First-principles data

formula  space group  theory  theoretical energy gap [eV]  measured
galena (PbS)  Fm-3m  G0W0 with spin-orbit coupling  0.50  band gap = 0.41 eV (bulk)
Pb2ZrTiO6  P4mm  HSE06  3.47  -
ScAu4  I4/m  r2SCAN  0.00  -
NaYMgSb2  P3m1  HSE06  0.94  -
elpasolite Cs2LiYCl6  -  HSE06  6.33  band gap = 7.5 eV (estimate from optical spectroscopy)
KCu3S2  C2/m  r2SCAN  0.77  band gap = 1.46 eV (powder, UV-vis absorption)
Li2CuTaO4  C2/c  HSE06  3.58  -
PtSe2  R-3m  HSE06  1.21  PtSe2 (1T, P-3m1): band gap = 0.62 eV (film, bilayer, scanning tunneling spectroscopy)
Zr4P3Cl2  P-3m1  rev-vdW-DF2  0.00  -
TlInS2  R-3m  HSE06  1.29  TlInS2 (C2/c): band gap = 2.2 eV (indirect)
BaNH  I4mm  r2SCAN  2.02  -
ScHfTi2N4  P3m1  r2SCAN  0.00  -
LaIBr2  P21/m  DD-RSH-CAM with spin-orbit coupling  4.36  -
Ga3O3(BO3)  P63/m  G0W0 with spin-orbit coupling  5.98  -
Li2ZrF6  C2/c  HSE06  7.96  -
SnNb2CCl2  P-3m1  r2SCAN+rVV10  0.00  -